## zinc-blende AlP (F-43m)
PBEsol results
hole mass (harmonic mean over directions): 0.342 m_e
shear modulus (Hill average): 45.99 GPa
Young's modulus (Hill average): 117.3 GPa
elastic constant C11: 128.3 GPa
elastic constant C12: 66.15 GPa

## Cu2O (Pn-3m), +1.5% uniaxial strain along [001], other dimensions held
r²SCAN results
computed smallest direct gap: 0.723 eV
lab value: unstrained Cu2O (Pn-3m): band gap 2.1 eV (298 K)

## fcc La (Fm-3m, No. 225)
AM05 results
volume: 35 Å³/atom
lab value: volume 37.30 Å³/atom (diffraction)

## B2 P1 Sb1 (P-4m2, No. 115), under an applied pressure of 2 GPa
LDA results
volume: 14 Å³/atom

## MgZn3O4 (P-43m)
SevenNet-l3i5 (machine-learned potential) results
energy of formation: -1.7 eV/atom

## ordered Mg0.5Zn0.5O (P3m1, No. 156), +4.5% strain along [0001], no Poisson relaxation
PBEsol results
remark: doubtful
hole mass (harmonic mean over directions): 0.728 m_e

## ScGaN2 (R-3m), +0.5% biaxial strain in the (0001) plane
PET-MAD-S 1.6 (machine-learned potential) results
volume: 10 Å³/atom

## B3 N2 P1 (I-4m2, No. 119)
PBEsol results
computed smallest direct gap: 1.484 eV

## NbIr3 (Pm-3m), on the lattice of HfIr3
LDA results
density of states within about 0.2 eV of the Fermi level: 0.412 states/eV per atom
mean Fermi velocity: 5.939 10⁵ m/s

## body-centered cubic K, (110) in-plane biaxial strain of -2.4%, no out-of-plane cell relaxation
r²SCAN results
density of states within about 0.2 eV of the Fermi level: 0.690 states/eV per atom
mean Fermi velocity: 8.993 10⁵ m/s
Drude plasma energy (mean over directions): 4.317 eV
resistivity times mean free path, ρλ (mean over directions): 22.23 10⁻¹⁶ Ω m²
energy relative to the unstrained cell: 2.234 meV/atom
mean in-plane stress, positive in tension: -0.209 GPa
lab value: unstrained K (Im-3m): plasma energy 3.94 eV (from optical plasma edge, core polarisation neglected)

## Ag1 Ni2 Sn1 (Fm-3m, No. 225)
vdW-DF-cx results
density of states within about 0.2 eV of the Fermi level: 0.588 states/eV per atom
mean Fermi velocity: 5.930 10⁵ m/s
shear modulus (Hill average): 36.21 GPa
Young's modulus (Hill average): 100.5 GPa
elastic constant C11: 160.2 GPa
elastic constant C12: 144.4 GPa

## Cd2 Mg1 S3 (P3m1, No. 156)
LDA results
computed band gap: 1.5 eV

## B3 P2 Sb1 (I-4m2, No. 119)
PBE results
hole mass (harmonic mean over directions): 0.260 m_e

## cubic TaC
PBEsol results
electron-phonon coupling constant λ: 0.764
electrons' mean free path at 300 K: 4.734 nm
lab value: electron–phonon coupling constant 0.65 (rock salt, powder, by McMillan's formula, specific heat and Tc with McMillan formula)

## Cd1 Ti1 (P4/nmm, No. 129), biaxially strained by +2% in the (001) plane
vdW-DF-C09 results
remark: doubtful
energy relative to the unstrained cell: 6.416 meV/atom

## rocksalt TiC (Fm-3m, No. 225), biaxially strained by +0.8% in the (110) plane
r²SCAN results
lowest optical phonon at the zone centre (negative if imaginary): 488.5 cm⁻¹